Task: estimate the r²SCAN+D3 result for Ti2N (space group R-3m, #166).
Answer: formation energy -1.43 eV per atom
Experiment gives Ti2N (P42/mnm) a formation enthalpy of -397.4 kJ/mol (handbook value quoted as experimental).

Task: estimate the r2SCAN meta-GGA result for Ga2O (space group P-3m1, #164).
Answer: formation energy -0.64 eV per atom
Experiment gives Ga2O (phase not stated) a formation enthalpy of -85 kcal/mol (298 K).

Task: estimate the r2SCAN meta-GGA result for Hf2Zr2Al3C6 (space group P63/mmc, #194).
Answer: formation energy -0.76 eV per atom

Task: estimate the r²SCAN+rVV10 result for CuTe (space group P4/nmm, #129).
Answer: formation energy -0.07 eV per atom
In the lab, CuTe (Pmmn) shows a formation enthalpy of -23.6 kJ/mol, or -0.1223 eV/atom (powder, 298 K, emf).

Task: estimate the HSE06+D3 result for YScO3 (space group R-3, #148).
Answer: formation energy -3.77 eV per atom

Task: estimate the r2SCAN meta-GGA result for Hf2Nb9Tc (space group Pmma, #51).
Answer: formation energy -0.07 eV per atom

Task: estimate the r2SCAN meta-GGA result for CoZn2Al6 (space group I4/mmm, #139).
Answer: formation energy -0.10 eV per atom

Q: What does r²SCANh give for CdZn3Si4As8 (space group P-4, #81)?
A: The formation energy is -0.27 eV per atom.